Computed values

At the r²SCAN level, tetragonal AlK3F6 [#87] shows a V/N of 15 Å3/atom. At the PBEsol level, orthorhombic AgLuBaS3 [#63] (under biaxial strain of +1% in the (001) plane) shows a V/N of 23 Å3/atom. According to SG4, PdPt2Sb2 [R-3m] (-1% uniaxial strain along [11-20]) has a V/N of 19 Å3/atom. According to r²SCAN, orthorhombic Ti4Zr2GeAs2 [#38] has a V/N of 18 Å3/atom. At the r²SCAN level, hexagonal NbS [#187] (under biaxial strain of +2.25% in the (0001) plane) shows a V/N of 16 Å3/atom. In experiments on unstrained NbS (P-6m2), the volume is 15.55 Å³/atom (diffraction). At the OFR2 level, SrPbMo2O8 [I-4] (+1.6% uniaxial strain along [001]) shows a V/N of 15 Å3/atom. According to PBEsol, trigonal Fe2Si [#164] (under biaxial strain of +0.5% in the (0001) plane) has a V/N of 10 Å3/atom. According to r²SCAN, tetragonal Cu2SrO2 [#141] has a V/N of 15 Å3/atom. According to PBEsol+D3(BJ)-ATM, monoclinic Nb2Se3 [#11] (under biaxial strain of +3.6% in the (100) plane) has a V/N of 20 Å3/atom. When unstrained Nb2Se3 (P21/m) is measured, the volume is 20.02 Å³/atom (diffraction). According to PET-MAD-S 1.6+D3(BJ) (machine-learned potential), triclinic C4H5BrIN3 [#2] has a V/N of 14 Å3/atom. According to PET-OMat-S (machine-learned potential), Pd7Ni2Sn2Sb [P-3m1] (at 12 GPa) has a V/N of 15 Å3/atom. According to rev-vdW-DF2, S [Pnnm] has a V/N of 25 Å3/atom. As measured, it has a volume of 26.05 Å³/atom (diffraction). At the MACE-MPA-0 (machine-learned potential) level, rhombohedral Sn2SrSb2 [#166] shows a V/N of 33 Å3/atom. At the r²SCAN level, tetragonal ZnNi2Ti3 [#123] shows a V/N of 14 Å3/atom. According to r2SCAN+D3(BJ)-ATM, C10Br8N2 [P21/c] (at 3 GPa) has a V/N of 18 Å3/atom. At the PET-OMat-S (machine-learned potential) level, triclinic NbBiO4 shows a V/N of 14 Å3/atom. Experimentally, it has a volume of 13.55 Å³/atom (diffraction). At the HSE06 level, trigonal Ca2OF2 [#164] shows a V/N of 14 Å3/atom. At the HSE06 level, monoclinic AlCuSSe [#9] (P1 chemical order, 67% hetero-pairs) shows a V/N of 20 Å3/atom. According to PBEsol, Cs3RbCl4 [Im-3m] has a V/N of 33 Å3/atom. At the LDA level, TlAuSe [P4/nmm] shows a V/N of 23 Å3/atom. According to r²SCAN, tetragonal In3Rh [#136] has a V/N of 22 Å3/atom. According to r²SCAN, cubic InFeCe3 [#221] has a V/N of 26 Å3/atom. At the HSE06 level, trigonal Ru2CoLa6Ba3 [#162] shows a V/N of 39 Å3/atom. According to PBEsol, AgScSe2 [Ama2] has a V/N of 27 Å3/atom. At the r²SCAN level, monoclinic CrAgBaTe3 [#11] (collinear AFM, moments changing sign from one (010) plane to the next) shows a V/N of 30 Å3/atom. At the r²SCAN level, tetragonal PdPt4FeP [#123] shows a V/N of 15 Å3/atom. At the SG4 level, orthorhombic Pb2NiY [#63] shows a V/N of 23 Å3/atom. At the rev-vdW-DF2 level, monoclinic WSSe [#8] shows a V/N of 19 Å3/atom. According to r²SCAN, B6NP5 [Pmm2] has a V/N of 11 Å3/atom. At the PET-MAD-S 1.6 (machine-learned potential) level, hexagonal Ni3C [#182] shows a V/N of 10 Å3/atom. According to PET-OMAD-S+D3(BJ) (machine-learned potential), triclinic C10H6Te2 [#2] has a V/N of 12 Å3/atom. In experiments on C10H6Te2 (P-1), the volume is 13.11 Å³/atom (298 K, diffraction). At the PET-OMat-S (machine-learned potential) level, tetragonal MnTlOSe [#129] shows a V/N of 24 Å3/atom.